Computed values

| formula | space group | case | experiment | theory | remark | result |
|---|---|---|---|---|---|---|
| γ-Mg<sub>2</sub>GeO<sub>4</sub> | - | ε_[001] = +3.6%, uniaxial | Mg2GeO4 (spinel, Fd-3m): optical gap 5.1 eV (film, spectroscopic ellipsometry) | DD-r2SCANH | - | calculated band gap 6.65 eV |
| rhombohedral Rb<sub>4</sub>PI | R-3m, #166 | - | - | PET-OMat-S (machine-learned potential) | without LO-TO splitting | top optical phonon 198 cm-1 |
| trigonal Ba<sub>2</sub>SrS<sub>3</sub> | P-3m1, #164 | - | - | rev-vdW-DF2 | - | elastic constant C13 31.41 GPa; elastic constant C33 75.32 GPa; elastic constant C44 37.83 GPa; Poisson's ratio (Hill average) 0.237; longitudinal speed of sound in a polycrystal 4.578 km/s; transverse speed of sound in a polycrystal 2.688 km/s |
| tetragonal AlTiPt<sub>6</sub> | P4/mmm, #123 | - | - | PBEsol+DMFT | - | largest lasting moment of a d shell in the paramagnet 0.000 μB; largest instantaneous moment of a d shell 1.549 μB; mass enhancement of the quasiparticles 1.007 |
| BaV2As2O11 | R-3m | - | - | MACE-MPA-0 (machine-learned potential) | - | bulk modulus 68 GPa |
| Al2Tl2SSe3 | P3m1 | -3% biaxial strain in the (0001) plane | - | DFT (r2SCAN) | - | calculated band gap 0.21 eV |
| cubic RbCs<sub>2</sub>P | Fm-3m, #225 | - | - | MACE-MPA-0 (machine-learned potential) | without LO-TO splitting | top optical phonon 108 cm-1 |
| Co2Ag3 | R-3m | - | - | DFT (LDA) | - | density of states within about 0.2 eV of the Fermi level 1.153 states/eV per atom; spin polarisation near the Fermi level -73.95 %; largest spin moment on one atom 1.732 μB |
| Rb2FeBr4 | I4/mmm | - | - | r2SCAN+rVV10 | not the ground state | net moment 0.57 μB/atom |
| cubic Cu<sub>3</sub>Sn | Pm-3m, #221 | - | - | PET-MAD-S 1.6 (machine-learned potential) | - | lowest optical phonon at the zone centre (negative if imaginary) 112.2 cm⁻¹ |
| tetragonal In<sub>2</sub>CdF<sub>4</sub> | I4/mmm, #139 | (001) in-plane biaxial strain of +3.6%, no out-of-plane cell relaxation | - | hybrid DFT (HSE06) | - | calculated smallest direct gap 2.093 eV |
| tetragonal Li<sub>7</sub>O<sub>2</sub>Cl<sub>3</sub> | I4/mmm, #139 | same cell size and shape as Li<sub>7</sub>O<sub>2</sub>Br<sub>3</sub> | - | HSE06+BSE | - | binding energy of the lowest direct exciton 0.782 eV; energy of the lowest bright exciton 5.553 eV; refractive index at 589 nm with excitons 1.851 |
| W3MoS3Se5 | P3m1 | - | - | GFN1-xTB (tight binding) | doubtful: it relaxed to a cell whose proportions differ from the given one's by over 8% | calculated band gap 0.90 eV |
| BaSWO6 | P3 | - | - | DFT (r2SCAN) | - | elastic constant C11 72.69 GPa; elastic constant C12 89.35 GPa; elastic constant C13 37.13 GPa; elastic constant C33 43.28 GPa; elastic constant C44 22.42 GPa |
| tetragonal HfV<sub>2</sub>N | P4/nmm, #129 | - | - | hybrid DFT (HSE06) | - | density of states within about 0.2 eV of the Fermi level 0.666 states/eV per atom |
| cubic ordered Sc<sub>0.75</sub>Al<sub>0.25</sub>N | Pm-3m, #221 | +3% equibiaxial strain in (001) | - | rMS-RPBEl | - | energy relative to the unstrained cell 23.25 meV/atom; mean in-plane stress, positive in tension 11.06 GPa |
| rhombohedral Ca<sub>2</sub>ZrPbO<sub>6</sub> | R3, #146 | - | - | WC | doubtful | hole mass (harmonic mean over directions) 2.346 m_e |
| MgPb4Se3S2 | Immm | - | - | DFT (r2SCAN) | - | energy of formation -0.81 eV/atom |
| trigonal Ga<sub>2</sub>Al<sub>4</sub>P<sub>3</sub>Sb<sub>3</sub> | P3m1, #156 | - | - | HISS | - | calculated band gap 0.55 eV |
| monoclinic BiNbO<sub>4</sub> | C2/c, #15 | -1% equibiaxial strain in (001) | unstrained BiNbO4 (Pnna): highest zone-centre phonon 894 cm⁻¹ (powder, Raman scattering at room temperature) | LC-ωPBE | without LO-TO splitting | top optical phonon 799 cm-1 |
| hexagonal Hf<sub>4</sub>InSnN<sub>2</sub> | P-6m2, #187 | - | - | BEEF-vdW | - | volume 16.9 Å³/atom |
| KInO2 | P63/mmc | - | - | DFT-PBEsol | - | static permittivity 10.4 |
| orthorhombic WRuCu<sub>2</sub> | Ama2, #40 | - | - | SevenNet-l3i5 (machine-learned potential) | without LO-TO splitting | top optical phonon 249 cm-1 |
| LaNiO2 | P4/mmm | -2.4% biaxial strain in the (001) plane | - | DFT (LDA) | - | density of states within about 0.2 eV of the Fermi level 0.312 states/eV per atom; mean Fermi velocity 5.110 10⁵ m/s; largest spin moment on one atom 0.000 μB; energy relative to the unstrained cell 20.75 meV/atom; mean in-plane stress, positive in tension -11.49 GPa |
| orthorhombic Ba<sub>2</sub>Cd<sub>2</sub>Au<sub>4</sub>ZnAg | C222, #21 | - | - | hybrid DFT (HSE06) | doubtful | density of states within about 0.2 eV of the Fermi level 0.340 states/eV per atom |
| rhombohedral GaAl<sub>3</sub>BP<sub>5</sub> | R3m, #160 | +1% equibiaxial strain in (0001) | - | hybrid DFT (HSE06) | - | calculated smallest direct gap 1.611 eV |
| rhombohedral Rb<sub>3</sub>YCl<sub>6</sub> | R-3, #148 | same cell size and shape as Rb<sub>3</sub>YBr<sub>6</sub> | - | DFT (r2SCAN) | - | calculated smallest direct gap 5.635 eV |
| monoclinic LuTaO<sub>4</sub> | C2/m, #12 | - | LuTaO4 (M'-type fergusonite, P2/a, P2/c): electronic permittivity 4.18 (ceramic, 300 K, infrared reflectivity fit) | DFT-PBEsol | - | lowest optical phonon at the zone centre (negative if imaginary) 53.52 cm⁻¹; mean electronic relative permittivity 4.131; mean lattice thermal conductivity at 300 K 7.472 W/(m K); mean lattice thermal conductivity at 300 K with a single isotope of each element 7.475 W/(m K); long-wavelength refractive index (mean over directions) 2.033 |
| tetragonal LaRhP | I4<sub>1</sub>md, #109 | - | - | DFT (r2SCAN) | - | lowest optical phonon at the zone centre (negative if imaginary) 83.40 cm⁻¹ |
| Hg2InAlI4 | P1 | +1.5% biaxial strain in the (001) plane | - | DFT (LDA) | - | volume 35.3 Å³/atom |
| AlBN2 | R3m | at 1.5 GPa | - | DFT-PBEsol | - | calculated smallest direct gap 3.649 eV |
| rhombohedral TaSe<sub>2</sub> | R-3m, #166 | ε_[11-20] = -2.25%, uniaxial | unstrained TaSe2 (P63/mmc): volume 21.58 Å³/atom (diffraction) | rVV10 | - | volume 22.9 Å³/atom |